1. Y2LuZn6Al6 in Fmmm: PET-OMat-S (machine-learned potential) (remark: without LO-TO splitting) highest-frequency Γ mode without LO–TO splitting 306 cm-1
2. Ni7LaO12 in #204: CHGNet 0.3.0 (machine-learned potential) (remark: without LO-TO splitting) highest-frequency Γ mode without LO–TO splitting 446 cm-1
3. HgNa4P2 in #166, +1.5% uniaxial strain along [0001], other dimensions held: GGA-PBEsol (remark: without LO-TO splitting) highest-frequency Γ mode without LO–TO splitting 329 cm-1; vs experiment: unstrained HgNa4P2 (R-3m): highest zone-centre phonon = 350 cm⁻¹ (powder, far-infrared absorption)
4. Mo2CrVC2N2 in #164: MACE-MPA-0 (machine-learned potential) (remark: without LO-TO splitting) highest-frequency Γ mode without LO–TO splitting 636 cm-1
5. C14F8S2 in #14: rVV10 (remark: without LO-TO splitting) highest-frequency Γ mode without LO–TO splitting 1611 cm-1
6. NiCrHf2 in #123: GGA-PBEsol (remark: without LO-TO splitting) highest-frequency Γ mode without LO–TO splitting 233 cm-1
7. L10 FeNi in #123, +2.25% uniaxial strain along [110]: vdW-DF2 (remark: without LO-TO splitting) highest-frequency Γ mode without LO–TO splitting 252 cm-1
8. GaMnPdHf in #216: HSE (remark: without LO-TO splitting) highest-frequency Γ mode without LO–TO splitting 231 cm-1
9. C6N6O3 in #14, at 4 GPa: r2SCAN+D3(BJ) (remark: without LO-TO splitting) highest-frequency Γ mode without LO–TO splitting 2347 cm-1
10. tetragonal CaTiO3 in I4/mcm: rigid-ion Morse (force field) (remark: without LO-TO splitting) highest-frequency Γ mode without LO–TO splitting 899 cm-1
11. Al3In5As5Sb3 in #160: PET-OMAD-S (machine-learned potential) (remark: without LO-TO splitting) highest-frequency Γ mode without LO–TO splitting 347 cm-1
12. cadmium cyanamide in #194: PET-OMat-S (machine-learned potential) (remark: without LO-TO splitting) highest-frequency Γ mode without LO–TO splitting 2233 cm-1